[GGA-PBEsol] trigonal CoMn (P3m1), biaxially strained by -1.2% in the (101̄0) plane: net spin moment = 0.52 μB/atom
[MACE-MPA-0 (machine-learned potential)] Ni7GaAs2 (I4/mmm): bulk modulus B = 165 GPa
[r2SCAN+D3(BJ)] orthorhombic HfTe₅ (Cmcm), uniaxial strain ε = +1.5% along [001]: volume per atom = 33.7 Å^3/atom [expt.: unstrained HfTe5 (Cmcm): volume 32.95 Å³/atom (diffraction)]
[r²SCAN] hexagonal AgHF₂ (P6₃/mmc): Voigt–Reuss–Hill shear modulus = 1.94 GPa, polycrystalline Young's modulus (Hill) = 5.73 GPa, c11 = 44.88 GPa, c12 = 42.88 GPa, c13 = 49.91 GPa
[PET-OMat-S (machine-learned potential)] tetragonal MnCoZn₂ (I4/mmm): c44 = 89.49 GPa, Poisson's ratio (Voigt–Reuss–Hill average) = 0.327
[r2SCAN+D3(BJ)] C6H4ClNO (P21): calculated band gap = 0.87 eV
[r²SCAN] trigonal Ca₃Ga₃Si₂SbO₁₄ (P321), biaxially strained by +1.5% in the (0001) plane: strain-induced change in total energy = 2.681 meV per atom, average in-plane normal stress (+ tensile, − compressive) = 2.645 GPa
[GGA-PBEsol] hexagonal CoNi₃ (P6̄m2), biaxially strained by +1% in the (0001) plane (remark: doubtful: the average over energy may be far from the value at the Fermi level itself, and can even change the other way): DOS within ~0.2 eV of EF = 1.428 states/eV per atom